Calculated properties

compound & space group & case & expt. & theory & remark & result \\
\hline
B$_3$N$_2$As & P3m1, No. 156 & at a pressure of 6 GPa & - & r2SCAN meta-GGA & - & ρ$_{ph}$(300 K) in the ab plane 19.47 μΩ-cm; phonon-limited electrical resistivity ρ$_c$ at room temperature 35.01 μΩ-cm; electron-phonon interaction constant lambda 0.305; mean free path of electrons at room temperature 14.72 nm \\
Li$_2$KAs & R-3m, No. 166 & - & - & r²SCAN0 & - & atomic volume 23.2 Å³/atom \\
ZnPd$_2$Ba & R-3m, No. 166 & - & - & r2SCAN meta-GGA & - & ΔE$_f$ -0.60 eV/atom \\
Cd2Al2O5 & R3m & - & - & DFT-LDA & - & hole effective mass (harmonic mean over directions) 2.519 m0 \\
Ca6SeSTe4 & C2/m & - & - & GGA-PBEsol & - & lowest ω$_{opt}$(Γ) (< 0 if imaginary) 61.67 cm-1; mean electronic dielectric constant ε$_∞$ 6.551; long-wavelength index of refraction (isotropic average) 2.559 \\
Ca2AgInSe4 & I-42m & - & - & r2SCAN meta-GGA & - & calculated direct gap E$_g$,dir 1.841 eV \\
FeCN$_2$ & R-3m, No. 166 & - & - & WC & - & net magnetization 0.00 μB/atom \\
BS & Fmm2, No. 42 & - & BS (rhombohedral (r-BS), R-3m): optical gap 3.1 eV (powder, absorption onset at 400 nm, p-type, UV-vis absorption) & r²SCAN+rVV10 & - & calculated electronic band gap 2.24 eV \\
MoCs$_2$OI$_5$ & I4mm, No. 107 & - & - & SCAN0 & not the ground state & calculated electronic band gap 2.70 eV \\
Rb3LaBr6 & C2/m & on the lattice of Rb3LaCl6 & - & DD-RSH-CAM & - & calculated direct gap E$_g$,dir 7.547 eV \\
Cd$_4$SSe$_3$ & Pmn2$_1$, No. 31 & at a pressure of 1.5 GPa & - & PET-OMAD-S (machine-learned potential) & - & lowest ω$_{opt}$(Γ) (< 0 if imaginary) 28.29 cm-1 \\
Cu$_2$BeBr$_4$ & I-42m, No. 121 & - & - & TM & - & calculated direct gap E$_g$,dir 2.050 eV \\
Te$_2$AsPSe & C2/m, No. 12 & - & - & r²SCAN+D3(BJ) & - & ΔE$_f$ 0.05 eV/atom \\
ordered AgGaSe₀.₅S₀.₅Te & No. 5 & - & - & GGA-PBEsol & - & calculated direct gap E$_g$,dir 0.478 eV \\
SnSi7 & Cm & +1.6% biaxial strain in the (001) plane, other dimensions held & - & GW (G0W0@HSE06) & - & calculated direct gap E$_g$,dir 1.241 eV \\
Al$_4$Ni$_5$Hf & P4/mmm, No. 123 & - & - & GGA-PBEsol & - & ΔE$_f$ -0.61 eV/atom \\
isoferroplatinum (Pt$_3$Fe) & - & +1.6% (001) biaxial strain, out-of-plane dimension fixed & - & HSE06 hybrid DFT & not the ground state & lowest ω$_{opt}$(Γ) (< 0 if imaginary) 103.7 cm-1 \\
AlNi$_2$ & Cmc2$_1$, No. 36 & - & - & PET-MAD-S 1.6 (machine-learned potential) & - & atomic volume 11.6 Å³/atom \\
AlIn$_3$AsSb$_3$ & R3m, No. 160 & - & - & MACE-MPA-0 (machine-learned potential) & - & ΔE$_f$ -0.15 eV/atom \\
InAg$_6$ & C2/m, No. 12 & - & - & r2SCAN meta-GGA & - & a-axis lattice constant 9.225 Å; b lattice parameter 4.172 Å; lattice parameter c 6.582 Å; theoretical density 10.10 g/cm³; average nearest-neighbor distance 2.895 Å; angle between the a and c axes of the conventional cell 98.45 degrees \\
Cu$_2$CaGeSi & I4mm, No. 107 & - & - & HSE06 hybrid DFT & doubtful: it includes the strain energy of another functional's geometry & ΔE$_f$ -0.37 eV/atom \\
L10 FeNi & - & ε = +3% along [100], all other strain components zero & unstrained FeNi (alloy, Fm-3m): saturation moment per atom 1.64 μB (magnetic induction) & HSE06 hybrid DFT & - & net magnetization 2.07 μB/atom \\
Ge5SSe2Te2 & R3m & - & - & r2SCAN meta-GGA & without LO-TO splitting & highest-frequency Γ mode without LO–TO splitting 243 cm-1 \\
PtIrW$_2$ & P4/mmm, No. 123 & - & - & r2SCAN meta-GGA & - & Debye characteristic temperature from elastic data 407.7 K \\